Simulation summary

SevenNet-0 (machine-learned potential) run on B27 FeB, (001) facet, thickness t = 4.0 Å finished: surface energy γ = 2.61 J/m²
revPBE run on tetragonal intermetallic PtCuAl4 (I422), (100) facet, thickness t = 12.1 Å finished: work function Φ = 4.04 eV
DFT-PBEsol run on GeSi3 (C2/m) finished: bulk modulus K = 88 GPa
DFT-PBEsol run on B1 ScN, N-site C (C_N), sublattice concentration 1/16 finished: substitution energy E_sub = 4.19 eV
PBE+D3(BJ) run on orthorhombic K2GeAs2 (Ibam) finished: computed maximum gap around the Fermi energy = 0.806 eV, computed energy gap between occupied and unoccupied states = 0.806 eV
PW91 run on orthorhombic intermetallic IrCo2Ni (Pmmm) (remark: not the ground state) finished: magnetization M = 1.09 μB/atom
DFT-PBE run on SD-Li2PNO2, P-site Si (Si_P), sublattice concentration 1/6 (remark: doubtful: it includes the strain energy of another functional's geometry) finished: substitution energy E_sub = 1.00 eV
MACE-MPA-0 (machine-learned potential) run on monoclinic magnesium zinc oxide MgZn2O3 (P2_1), neutral antisite Zn on the Mg sublattice (Zn_Mg), vs. pure elements, 24 atoms/cell finished: defect formation enthalpy ΔH_f = 2.37 eV
DFT-PBEsol run on monoclinic K2CaC2O6 (C2/m), neutral K vacancy (V_K), vs. pure elements, 33 atoms/cell (remark: doubtful: it relaxed to a cell whose proportions differ from the given one's by over 8%) finished: defect formation enthalpy ΔH_f = 3.91 eV
PBE+rVV10L run on monoclinic ordered In0.5Al0.5S0.5Se0.5 (Pm) finished: computed bandgap energy = 1.15 eV
SevenNet-l3i5+D3(BJ) (machine-learned potential) run on trigonal Te (P3_121) finished: average volume per atom = 32.1 Å³/atom [measured: volume 33.99 Å³/atom (diffraction)]
DFT-PBEsol run on monoclinic hafnium zirconium nitride HfZr5N6 (P2/m), N-site O (O_N) (site 2 of 4), sublattice concentration 1/12 finished: substitution energy E_sub = -1.29 eV
DFT-PBEsol run on rock-salt TlBr (Fm-3m), (110) facet, thickness t = 9.3 Å finished: ionization potential (IP) = 5.43 eV
PET-OMat-S (machine-learned potential) run on trigonal intermetallic AuPdSn2 (P-3m1) finished: average volume per atom = 22.2 Å³/atom
DFT-PBE run on tetragonal ordered PbZr0.5Ti0.5O3 (I4mm), Pb-site Al (Al_Pb), sublattice concentration 1/8 finished: a = 5.725 angstrom, cell length c = 8.612 angstrom, mean distance between the dopant and its 4 nearest neighbours = 1.826 angstrom, ΔV/V (per-atom volumes) = -1.005 %
DFT-PBE run on HfTi2 (C2/m) finished: shortest interatomic distance = 2.865 angstrom